Compound  Symmetry  Method  Remark  Computed electronic band gap [eV]  measured
orthorhombic Ru2Sn  No. 62  r2SCANh  -  0.00  -
KZnAs  P4/nmm  G0W0 with spin-orbit coupling  -  0.91  -
Zn8TeSe7  F-43m  G0W0 with spin-orbit coupling  -  2.24  -
orthorhombic CdHf6N4  No. 63  HSE06  -  0.00  -
triclinic BaPb2(SO4)3  No. 1  HSE06  -  5.90  -
hexagonal Sc6FeAl2  No. 189  r2SCAN  -  0.00  -
cubic Sc3GeC  No. 221  r2SCAN  -  0.00  -
tetragonal Mg2SnSiP4  No. 82  HSE06  -  2.33  -
trigonal PmTiSbO6  No. 149  HSE06  4f levels left out  4.67  -
trigonal Sb3Te2S  No. 164  HSE06+D3  -  0.00  -
triclinic BaGa2SiS6  No. 1  HSE06  -  3.84  BaGa2SiS6 (alloy, R3): band gap 3.75 eV
cubic SrTe2  No. 205  HSE06  -  2.51  -
LaY2Ga4  Immm  r2SCAN  -  0.00  -
monoclinic Gd2GeB2O8  No. 14  HSE06  -  5.85  -
rhombohedral Ca7Zr8Ge(BO3)16  No. 146  PBE0  -  5.84  -
triclinic Mg8Hg3SnS12  No. 1  r2SCANh  -  1.79  -
monoclinic SrCoGe2O6  No. 15  HSE06  -  3.60  -
tetragonal SrAu2Ge2  No. 139  r2SCAN+rVV10  -  0.00  -
tetragonal MgZn3Se4  No. 121  HSE06  -  2.74  -
orthorhombic zinc germanium nitride  No. 33  DD-r2SCANH with spin-orbit coupling  -  3.74  band gap 3.2 eV (powder, diffuse reflectance at room temperature)
Bi2TeS2  R3m  HSE06  -  1.15  -
tetragonal Ba8CuZn7As8F8  No. 119  r2SCANh  -  0.00  -
monoclinic BaS4O13  No. 15  HSE06  -  7.05  -
scheelite-type lead(II) tungstate  -  HSE06  -  4.42  optical gap 4.3 eV (exciton peak from polarized reflectivity)
Mg2HgTe3  I-4m2  G0W0 with spin-orbit coupling  -  1.96  -
alpha-zirconium sulphate  -  r2SCAN  -  4.28  -
trigonal AgScSe2  No. 164  QSGW  -  1.86  -
monoclinic Pb2Ti3O8  No. 12  HSE06  -  2.92  -
hexagonal lithium niobite  No. 194  HSE06  -  2.41  -
rhombohedral double perovskite Ba2BiSbO6  -  r2SCAN+rVV10  -  2.32  -
monoclinic Sr2GaBr  No. 11  HSE06  -  0.09  -
monoclinic Ba7Eu(O2)8  No. 8  PBE0  -  2.65  -